First-principles data

When the (10-10) surface of GaN (P63mc) is measured, the electron affinity is 4.06 eV ((10-10) face, scanning tunnelling spectroscopy in vacuum).
Task: estimate the PBE+D4 result for a (10-10)-oriented wurtzite gallium nitride surface (slab thickness = 5.6 Å).
Answer: electron affinity χ 3.91 eV